First-principles data

DFT (r2SCAN) predicts that MnNa2KO3 (Pnma, #62) has a total magnetic moment per atom of 0.57 Bohr magnetons per atom.
DFT (r2SCAN) gives NiCoTi (I4mm, #107) (at a pressure of 7.5 GPa) a total magnetic moment per atom of 0.36 Bohr magnetons per atom.
AM05 predicts that NiCa2N2 (I4/mmm, #139) (strained +1.2% in shear between [001] and [110]) has a total magnetic moment per atom of 0.00 Bohr magnetons per atom.
DFT-PBEsol gives Zn3Co2Fe (Cmmm, #65) a total magnetic moment per atom of 0.78 Bohr magnetons per atom.
hybrid DFT (HSE06) gives CeAg3As2 (P-3m1) a total magnetic moment per atom of 0.17 Bohr magnetons per atom.
rev-vdW-DF2 gives NiSr2O2Br2 (I4/mmm, #139) (ferromagnetic order) a total magnetic moment per atom of 0.09 Bohr magnetons per atom.
vdW-DF-cx gives RhLaBa2O6 (C2/m, #12) a total magnetic moment per atom of 0.19 Bohr magnetons per atom.
DFT (r2SCAN) predicts that MgMnCu4Zn2 (P4/mmm) (+3% biaxial strain in the (100) plane) has a total magnetic moment per atom of 0.00 Bohr magnetons per atom.
vdW-DF-cx gives GaFeMn6N2 (Fm-3m, #225) a total magnetic moment per atom of 0.04 Bohr magnetons per atom.
DFT (r2SCAN) gives Ti4Ru2Fe4Ir2Zn3Ga (Fmm2) (at 2 GPa) (remark: doubtful) a total magnetic moment per atom of 0.38 Bohr magnetons per atom.
WC predicts that Mo2CrPdN (P4/mmm) has a total magnetic moment per atom of 0.09 Bohr magnetons per atom.
DFT-PBEsol gives dicobalt boride (I4/mcm, #140) (remark: doubtful: two programs disagree under PBEsol) a total magnetic moment per atom of 0.61 Bohr magnetons per atom. As measured, Co2B (I4/mcm) has a saturation moment per atom of 0.507 μB (printed per 3d atom).
DFT (r2SCAN) predicts that SnCo2Fe (P4/mmm, #123) (under biaxial strain of +1.6% in the (001) plane) has a total magnetic moment per atom of 1.48 Bohr magnetons per atom. In experiments on SnCo2Fe (Fm-3m), the saturation moment per atom is 1.295 μB (film, 5 K, magnetometry).
DFT-PBEsol predicts that InCoFe (I4mm, #107) has a total magnetic moment per atom of 1.32 Bohr magnetons per atom.
MS1 predicts that neptunium monoselenide (Pm-3m, #221) has a total magnetic moment per atom of 2.47 Bohr magnetons per atom.
GAM gives RaIrPtO6 (P312) a total magnetic moment per atom of 0.33 Bohr magnetons per atom.
DFT-PBEsol gives Co4W2Nb (I4mm, #107) a total magnetic moment per atom of 0.52 Bohr magnetons per atom.
hybrid DFT (HSE06) predicts that CaMg2MnSe4 (Fmmm) has a total magnetic moment per atom of 0.00 Bohr magnetons per atom.
r2SCAN+rVV10 gives calcite-type iron(III) borate (R-3c, #167) (uniaxial [0001] strain of +1%) a total magnetic moment per atom of 0.00 Bohr magnetons per atom.
rMS-RPBEl gives NiFe3 (Immm, #71) (at a pressure of 2 GPa) a total magnetic moment per atom of 2.18 Bohr magnetons per atom.
LDA+U predicts that CaNiO2 (P4/mmm) has a total magnetic moment per atom of 0.00 Bohr magnetons per atom.
hybrid DFT (HSE06) gives MnLiKCl6 (P312, #149) a total magnetic moment per atom of 0.33 Bohr magnetons per atom.
TM gives WCrN2 (Cm, #8) (under biaxial strain of -1.5% in the (001) plane) a total magnetic moment per atom of 0.00 Bohr magnetons per atom.
DFT-PBEsol predicts that RbPrO2 (R-3m) has a total magnetic moment per atom of 0.50 Bohr magnetons per atom.